Volume: calculated and measured

HfSiSe (P4/nmm): calculated: PBEsol 17.57 Å³/atom; PBE+D3(BJ)-ATM+SOC 17.7 Å³/atom; LDA 17.21 Å³/atom; vdW-DF-cx 18.11 Å³/atom; r²SCAN 19.2 Å³/atom; PET-OMat-S (machine-learned potential) 18.42 Å³/atom; PBE 18.25 Å³/atom; CHGNet 0.3.0+D3(BJ) (machine-learned potential) 19 Å³/atom | lab: 18.27 Å³/atom (diffraction)
C12H9BrO (Cc): calculated: r2SCAN+rVV10 10.55 Å³/atom | lab: 11.15 Å³/atom (150 K, diffraction)
K3Cu3P2 (R-3m): calculated: LDA 21.23 Å³/atom; WC 22.13 Å³/atom; PBE 23.96 Å³/atom; r²SCAN 23.13 Å³/atom; PBEsol 22.43 Å³/atom; r2SCAN+rVV10 22.58 Å³/atom; PET-OMat-S+D3(BJ) (machine-learned potential) 22.03 Å³/atom; HSE06 23.87 Å³/atom | lab: 23.53 Å³/atom (diffraction)
KC6HO4Cl2·2H2O (P21/c): calculated: r2SCAN+rVV10 11.4 Å³/atom | lab: 11.90 Å³/atom (100 K, diffraction)
Ba3PbBi6Se13 (P21/m): calculated: r2SCAN+rVV10 30.09 Å³/atom | lab: 29.56 Å³/atom (diffraction)
YbTaO4 (C2/c): calculated: r²SCAN 11.87 Å³/atom; PBE 12.29 Å³/atom | lab: 11.89 Å³/atom (diffraction)
Fe2CoGa (Fm-3m): calculated: PBEsol 11.34 Å³/atom; MACE-MPA-0 (machine-learned potential) 12.3 Å³/atom; SevenNet-l3i5 (machine-learned potential) 11.98 Å³/atom | lab: 11.99 Å³/atom (diffraction)
La3LuSe6 (Pnnm): calculated: r²SCAN 27.43 Å³/atom; PBE 27.54 Å³/atom; PBE0 27.29 Å³/atom; HSE06 27.28 Å³/atom; PBEsol 26.21 Å³/atom; LDA 25.51 Å³/atom; revPBE 28.21 Å³/atom; vdW-DF2 29.84 Å³/atom | lab: 26.68 Å³/atom (193 K, diffraction)
NaLiYb2F8 (Cmcm): calculated: r²SCAN 12.22 Å³/atom | lab: 12.33 Å³/atom (diffraction)
La3WO6(BO3) (P63): calculated: HSE06 13.56 Å³/atom; r²SCAN 13.57 Å³/atom | lab: 13.25 Å³/atom (diffraction)
ZnSO4·H2O (C2/c): calculated: the RPA on the volume (on r2SCAN's orbitals) 9.84 Å³/atom; r2SCAN+rVV10 9.63 Å³/atom; PBE 10.39 Å³/atom; r²SCAN 9.84 Å³/atom | lab: 9.83 Å³/atom (diffraction)
Pb7O(BO3)(CO3)3(OH)3 (P63mc): calculated: r2SCAN+rVV10 13.56 Å³/atom | lab: 14.21 Å³/atom (298 K, diffraction)